DFT results

r²SCAN+U run on Mn3O5 (Cmcm) finished: D_calc = 4.58 g/cm^3, N(E_F) = 0.241 per eV per atom
r²SCAN run on IrPS (Pmn21) finished: D_calc = 9.04 g/cm^3, decomposition energy (negative if stable) = 36 meV atom⁻¹, cohesive energy of the solid = 5.34 eV atom⁻¹ [experiment: IrPS (pyrite type): density = 9.4 g/cm³ (298 K, X-ray density)]
r²SCAN run on ScH3 (Fm-3m) finished: D_calc = 2.99 g/cm^3, decomposition energy (negative if stable) = 114 meV atom⁻¹, cohesive energy of the solid = 3.24 eV atom⁻¹, N(E_F) = 0.19 per eV per atom
r²SCAN run on BaCoMnS4 (I-4) finished: D_calc = 4.04 g/cm^3, cohesive energy of the solid = 4.25 eV atom⁻¹
HSEsol run on LiCuS (P4/nmm) finished: calculated band gap E_g = 2.33 eV [experiment: LiCuS (phase not stated): optical gap = 2.5 eV (forbidden direct transition assumed, sputtered film, optical transmission and reflection)]
r²SCAN run on Sr3Fe2O5Cl2 (I4/mmm) finished: D_calc = 4.69 g/cm^3, cohesive energy of the solid = 5.16 eV atom⁻¹
PBE run on Hf6CoGa2 (P-62m) finished: bulk modulus K = 120 GPa
PBE run on spinel CuCo2S4 finished: bulk modulus K = 114 GPa
HSE06+D3 run on claudetite (As2O3) (P21/c) finished: total magnetic moment per atom = 0.00 μB per atom
PBE run on CdBe3Te4 (I-42m) finished: D_calc = 5.26 g/cm^3, decomposition energy (negative if stable) = 43 meV atom⁻¹, cohesive energy of the solid = 3.04 eV atom⁻¹
r²SCAN+rVV10 run on Li2ZrTeO6 (R3) finished: average volume per atom = 10.6 Å³/atom [experiment: volume = 10.69 Å³/atom (diffraction)]
HSE06 run on BaAl2Se2S2 (Fddd) finished: formation energy per atom = -1.57 eV atom⁻¹
r²SCAN+rVV10 run on Be4OF6 (C2) finished: D_calc = 2.65 g/cm^3, decomposition energy (negative if stable) = 30 meV atom⁻¹, cohesive energy of the solid = 5.56 eV atom⁻¹
r²SCAN run on NbW8Mn (R3m) finished: formation energy per atom = 0.04 eV atom⁻¹
r²SCAN+rVV10 run on SrMn2P2 (I4/mmm) finished: maximum magnetic moment on an individual atom = 3.59 Bohr magnetons, magnetic polarization J = 0.00 T, energy of the lowest non-ferromagnetic order relative to the ferromagnetic state = -433 meV per magnetic atom
PBE run on SbSI (Pnma) finished: formation energy per atom = -0.32 eV atom⁻¹ [experiment: SbSI (phase not stated): formation enthalpy = -25.4 kcal/mol (vapour pressure measurement)]